Dion–Jacobson layered perovskite CsLaNb2O7: calculated and measured properties

Lattice constant a
- calculated, DFT (PBEsol): 3.879 Å
- calculated, DFT (PBE): 3.926 Å
- calculated, DFT (r2SCAN): 3.9 Å
- lab: 3.908 Å (296 K, diffraction)

Lattice constant c
- calculated, DFT (PBEsol): 11.25 Å
- calculated, DFT (PBE): 11.49 Å
- calculated, DFT (r2SCAN): 11.36 Å
- lab: 11.16 Å (296 K, diffraction)

Highest zone-center phonon (calculated without LO-TO splitting)
- calculated, DFT (r2SCAN): 931 cm⁻¹
- lab: 930 cm⁻¹ (powder, Raman)

Volume
- calculated, r²SCANh: 15.61 Å³/atom
- calculated, hybrid DFT (HSE06): 15.7 Å³/atom
- calculated, MACE-MPA-0 (machine-learned potential): 16.25 Å³/atom
- calculated, PET-MAD-S 1.6 (machine-learned potential): 15.66 Å³/atom
- calculated, DFT (PBE): 16.1 Å³/atom
- calculated, r²SCAN+rVV10: 15.47 Å³/atom
- calculated, SevenNet-l3i5 (machine-learned potential): 16.39 Å³/atom
- calculated, DFT (r2SCAN): 15.71 Å³/atom
- calculated, DFT (PBEsol): 15.38 Å³/atom
- lab: 15.49 Å³/atom (296 K, diffraction)